Calculations on ScAlGe (C2/m) with PET-OMAD-S (machine-learned potential) yield a volume of 17.7 Å³ per atom. With HSE12s, we obtain for the sodium lithium rhodium sulfide Na2LiRh3S6 (R-3, rhombohedral) a volume of 17.0 Å³ per atom. Calculations on the cesium zinc thallium fluoride CsZnTlF4 (Fmm2, orthorhombic) with GAM yield a volume of 19.6 Å³ per atom. With HSE06, we obtain for Hf2TaTiO8 (C222) a volume of 13.3 Å³ per atom. Calculations on silver sulfite (Ag2SO3) (P21/c, monoclinic) with r2SCAN+D4 yield a volume of 14.4 Å³ per atom. Experimentally, it has a volume of 14.69 Å³/atom (diffraction). With r2SCAN, we obtain for tetragonal perovskite strontium hafnate a volume of 13.6 Å³ per atom. With r2SCAN, we obtain for Hf10Ga6C (P-31m) a volume of 18.4 Å³ per atom. With SCAN, we obtain for the manganese cadmium aluminum oxide MnCdAl4O8 (F-43m, cubic) a volume of 10.1 Å³ per atom. With EAM (force field), we obtain for intermetallic Pt7Ag5 (C2/m, monoclinic) a volume of 15.2 Å³ per atom. Calculations on ZrSHCl (R3m, rhombohedral) with HSE06+D3 yield a volume of 17.1 Å³ per atom. Calculations on BaAl4O7 (P63/m) with PBEsol yield a volume of 11.6 Å³ per atom. Calculations on the yttrium hafnium cobalt arsenide YHfCoAs2 (P63mc, hexagonal) with PBEsol yield a volume of 18.2 Å³ per atom.